DFT results

- intermetallic ScTaPd6 (P4/mmm, no. 123): CHGNet 0.3.0 (machine-learned potential) volume 15.9 A^3/atom
- Al3Pt (Pm-3m): DFT-PBEsol volume 14.8 A^3/atom
- Sn2GeSiO8 (Pm, no. 6): PBE+D3(BJ) volume 10.6 A^3/atom
- cubic perovskite BZO, -0.75% biaxial strain parallel to (001): CHGNet 0.3.0+D3(BJ) (machine-learned potential) volume 15.0 A^3/atom; vs experimental value: unstrained BaZrO3 (Pm-3m): volume = 14.73 Å³/atom (diffraction)
- tantalum mononitride (TaN) (P-62m, no. 189), +1% biaxial strain parallel to (0001): DFT-PBEsol volume 11.4 A^3/atom; vs experimental value: unstrained TaN (P-62m): volume = 11.34 Å³/atom (diffraction)
- Mn3Ge (manganese germanide) (Pm-3n, no. 223), +1% [001] uniaxial strain: SevenNet-l3i5 (machine-learned potential) volume 12.1 A^3/atom
- dicobalt phosphide (Co2P) (Fm-3m, no. 225): DFT (LDA) volume 10.9 A^3/atom; vs experimental value: Co2P (Pnma): volume = 10.92 Å³/atom (diffraction)
- fcc cobalt: DFT-PBEsol volume 10.4 A^3/atom; vs experimental value: volume = 11.13 Å³/atom (291 K, diffraction)
- titania (TiO2) (Pnma, no. 62): DFT-PBEsol volume 16.5 A^3/atom; vs experimental value: TiO2 (P42/mnm): volume = 10.38 Å³/atom (diffraction)
- In (Im-3m): DFT (r2SCAN) volume 26.7 A^3/atom; vs experimental value: In (I4/mmm): volume = 25.49 Å³/atom (diffraction)
- ZrTa5C6 (zirconium tantalum carbide) (P-3m1, no. 164): DFT-PBEsol volume 11.2 A^3/atom
- In2GaAlSb4 (indium gallium aluminum antimonide) (Fmm2, no. 42), -0.75% biaxial strain parallel to (001): DFT-PBE volume 33.0 A^3/atom
- Sr2HfZrO6 (strontium hafnium zirconium oxide) (Pmm2, no. 25): DFT-PBEsol volume 14.0 A^3/atom
- Na9Sn4 (Cmcm), +1% biaxial strain in the (001) plane: DFT-PBEsol volume 28.3 A^3/atom; vs experimental value: unstrained Na9Sn4 (Cmcm): volume = 28.99 Å³/atom (diffraction)
- intermetallic LaZn2Pt3 (Cmmm, no. 65), +1.6% [010] uniaxial strain: DFT-PBE volume 18.7 A^3/atom
- LaCd2Ge2 (lanthanum cadmium germanide) (P-3m1, no. 164): PET-OMat-S (machine-learned potential) volume 25.4 A^3/atom
- TaW2N3 (R32), +1% biaxial strain in the (0001) plane: MACE-MPA-0 (machine-learned potential) volume 10.3 A^3/atom
- ReNbS2Se2 (P-6m2, no. 187), +1% [1-100] uniaxial strain: r2SCAN+D3(BJ) volume 20.0 A^3/atom
- Pb7S4Se3 (R-3m), +0.75% uniaxial strain along [0001]: PET-OMat-S (machine-learned potential) volume 28.4 A^3/atom
- intermetallic MnFe2Al (I4/mmm, no. 139), +2% biaxial strain parallel to (100): DFT-PBEsol volume 11.3 A^3/atom
- K2Sn2Se5 (C2/c), -1% biaxial strain in the (010) plane: DFT-PBEsol volume 29.6 A^3/atom
- Zn2SeTe (P-4m2, no. 115): PW91 volume 26.4 A^3/atom
- In2PAs (P-4m2, no. 115): DFT-PBE volume 28.0 A^3/atom
- ZnSiSb2 (P3m1), +2.4% uniaxial strain along [0001]: DFT-PBE volume 29.1 A^3/atom